Formula & Symmetry & System & experiment & Theory & Remark & Result \\
\hline
TaTlS$_{3}$(010) slab & Pnma & 3.5-Å-thick slab & bulk TaTlS3 (chain structure of edge-sharing double octahedra, Pnma): band gap = 0.78 eV (powder, optical measurement) & HSE06@PBE & - & calculated energy gap 2.36 eV \\
TiSi & Cmmm & - & - & WC & - & electronic DOS in a window of about ±0.4 eV centered on the Fermi energy 0.606 states/eV per atom \\
NiAs-type CuSn(10$\bar{1}$0) slab & P6$_{3}$/mmc & 3.6-Å-thick slab & - & DFT (r2SCAN) & - & calculated energy gap 0.00 eV \\
ZnMg$_{3}$O$_{4}$ & P4/mmm & nitrogen-for-oxygen substitution (N$_{O}$) (site 3 of 3), doped at 1 in 16, biaxially strained by +1.6% in the (001) plane & - & DFT-PBE & - & length of lattice vector a 4.341 Å; c 4.211 Å; avg. dopant–NN distance (6 neighbors) 2.124 Å; volumetric strain based on volume per atom -0.332 % \\
monoclinic WZnSr$_{2}$O$_{6}$(010) slab & - & 11.2-Å-thick slab & - & DFT-PBEsol & - & surface energy per unit area 1.23 J m⁻² \\
BN(110) slab & F$\bar{4}$3m & 5.1-Å-thick slab & - & RPBE & - & ionization potential (IP) 6.34 eV \\
Al$_{2}$AsP & P$\bar{4}$m2 & - & - & DFT (LDA) & doubtful: it includes the strain energy of another functional's geometry & mixing enthalpy with respect to F$\bar{4}$3m AlAs and F$\bar{4}$3m AlP 6.590 meV/atom \\
γ-Ge$_{3}$N$_{4}$ & Fd$\bar{3}$m & indium-for-germanium substitution (In$_{Ge}$) (4-fold site), substituted fraction x = 1/12 & - & PBE+rVV10L & doubtful: the moment doesn't fit the electron count, so bands are partly filled on this k-mesh & total spin moment per cell 0.824 Bohr magnetons; largest local magnetic moment (spin contribution) 0.084 Bohr magnetons \\
HfOS & P213 & (001) surface, 11.3 Å film & - & DFT (LDA) & - & electron affinity 3.19 eV \\
InGaAsBi & Pmm2 & neutral vacant bismuth site (Va$_{Bi}$), biaxially strained by +2.4% in the (100) plane (tetragonal {100}), cell of 32 atoms, relative to the elemental phases & - & RPBE+D3 & doubtful: it includes the strain energy of another functional's geometry & formation energy E$_{f}$ 1.26 eV \\
MgGeO$_{3}$ & C2/m & - & - & DFT-PBEsol & - & length of lattice vector a 11.06 Å; lattice parameter b 2.949 Å; c 6.463 Å \\
Ga$_{5}$N$_{2}$P$_{2}$As & R3m & neutral interstitial hydrogen (H$_{i}$), 40 atoms per supercell & - & DFT (r2SCAN) & - & maximum host-atom displacement 0.732 Å \\
cubic CoZrF6 & Fm-3m & - & a = 7.989 Å (diffraction) & DFT (r2SCAN) & - & length of lattice vector a 8.050 Å \\
B2 CoAl & Pm-3m & (110) surface, 10.0 Å film & - & DFT-PBE & - & electronic DOS in a window of about ±0.2 eV centered on the Fermi energy 0.614 states/eV per atom \\
Cs2MgCdBr6 & P-3m1 & (10-10) surface, 19.7 Å film & - & DFT-PBEsol & - & ionization potential (IP) 5.83 eV \\
In2PSb & R3m & (11-20) surface, 8.9 Å film & - & revPBE+D3(BJ) & doubtful: it includes the strain energy of another functional's geometry & surface energy per unit area 0.61 J m⁻² \\